| Crystal | Space group | Theory | V/N [Å^3/atom] | measured |
|---|---|---|---|---|
| tetragonal tungsten bronze BNN | P4bm | HSE06 | 13.6 | - |
| calcite-type gallium borate | - | r2SCAN0 | 8.4 | volume 8.53 Å³/atom (100 K, diffraction) |
| Cs2Sr3Ti4O11F2 | Fmm2 | r2SCAN+rVV10 | 14.0 | - |
| P$_{2}$Sn$_{2}$Sr | R$\bar{3}$m | r2SCAN+rVV10 | 25.8 | - |
| GeSiZr | Cmcm | PBEsol | 17.0 | - |
| AlBeNi$_{3}$Si | P3m1 | r2SCAN | 10.5 | - |
| Cl$_{2}$N$_{2}$Zr$_{3}$ | P6$_{3}$/mmc | r2SCAN | 17.1 | - |
| GaO$_{3}$V | P$\bar{1}$ | r2SCAN+U | 10.9 | - |
| RbTaMoO6 | Ima2 | r2SCAN | 15.9 | - |
| TlAuS2 | P42/m | HSE06+D3 | 28.1 | - |
| 4H-Si | P63/mmc | r2SCAN | 20.2 | Si (Fd-3m): volume 20.02 Å³/atom (300 K, diffraction) |
| Ba2IrNbO6 | P63/mmc, hexagonal | HSE06 | 13.7 | - |
| NaLiGd2Si4N8 | Pca21 | HSE06 | 11.5 | - |
| Al$_{11}$Cs$_{3}$O$_{18}$ | P$\bar{3}$m1 | r2SCAN+rVV10 | 12.2 | - |
| AlCu$_{3}$Zn$_{2}$ | P$\bar{3}$m1 | r2SCAN | 12.6 | - |
| HfN$_{6}$Re$_{3}$ | P6$_{3}$/mcm | r2SCAN | 11.4 | - |
| Al$_{2}$O$_{15}$Ti$_{7}$ | C2/m | r2SCAN | 10.4 | volume 10.13 Å³/atom (diffraction) |
| AlTiTe3Cl | P2/m, monoclinic | r2SCAN+D4 | 30.0 | - |
| HfMoCo2Si2 | Pmc21 | r2SCAN+rVV10 | 13.1 | - |
| Fe$_{2}$MgO$_{14}$Sr$_{6}$W | P4/n | r2SCAN | 12.8 | - |
| Cl$_{5}$IrSn | P2$_{1}$ | r2SCAN | 30.0 | - |
| HgI$_{12}$Mg$_{2}$Sn$_{3}$ | P$\bar{1}$ | HSE06 | 42.8 | - |
| Ge$_{3}$Zr$_{2}$ | Pmmn | r2SCAN | 18.5 | - |
| AlO$_{6}$Y$_{3}$ | Cmc2$_{1}$ | r2SCAN | 13.0 | - |
| TiAl2 | C2/m | r2SCAN | 15.8 | TiAl2 (Cmmm): volume 16.09 Å³/atom (diffraction) |
| Hf$_{6}$N$_{2}$Po | C222$_{1}$ | r2SCAN | 18.1 | - |
| KSr2Y2Ge2O8(AsO4) | I41/acd | HSE06 | 14.3 | - |
| HoNi5Si3 | Pnma | r2SCAN | 12.7 | - |
| Hf11MoN16 | P-4 | r2SCANh | 10.6 | - |
| K2BiNbO6 | R-3 | r2SCAN | 16.1 | - |
| Cs16W7O29 | P1 | r2SCAN | 25.2 | - |
| ScHfCuAl3 | R-3m | r2SCAN | 16.7 | - |